Ir2Ti [Cmmm]
functional: r2SCAN
magnetization M: 0.0 μ_B/atom

copper(I) tetrafluoroborate (CuBF4) [I-4]
functional: r2SCAN
magnetization M: 0.0 μ_B/atom

Sc5Ge2S3 [Cmmm]
functional: r2SCAN
magnetization M: 0.0 μ_B/atom

Ba2Ir9Al9 [P4/nmm]
functional: r2SCAN+rVV10
magnetization M: 0.0 μ_B/atom

TaTiC [P21/m]
functional: r2SCAN
magnetization M: 0.0 μ_B/atom

Rh3NaO6 [C2/m]
functional: r2SCAN
remark: the magnetic order is undecided
magnetization M: 0.1 μ_B/atom

Ta5Na2N8 [P2/m]
functional: r2SCAN
magnetization M: 0.0 μ_B/atom

Sc2TiC2Bi2 [R-3m]
functional: r2SCAN+D4
magnetization M: 0.0 μ_B/atom

Ba2Ge4MoSi3O18 [Pm]
functional: r2SCAN
remark: the magnetic order is undecided
magnetization M: 0.1 μ_B/atom

InAl4P5 [Cmc21]
functional: r2SCAN
magnetization M: 0.0 μ_B/atom

Cu5Sc3 [P-62m]
functional: r2SCAN
magnetization M: 0.0 μ_B/atom

perovskite strontium cobaltite
functional: r2SCAN
magnetization M: 0.6 μ_B/atom
measured: saturation moment per atom = 0.5 μB (cubic perovskite)

BaV(PO4)2 [C2/m]
functional: r2SCAN+U
magnetization M: 0.0 μ_B/atom

V6Ba10O25 [P-6]
functional: r2SCAN
magnetization M: 0.0 μ_B/atom

ZnCo12Sc8Si3 [P-3m1]
functional: r2SCAN
remark: the magnetic order is undecided
magnetization M: 0.0 μ_B/atom

Ru6Nb7B8 [P6/m]
functional: r2SCAN
magnetization M: 0.0 μ_B/atom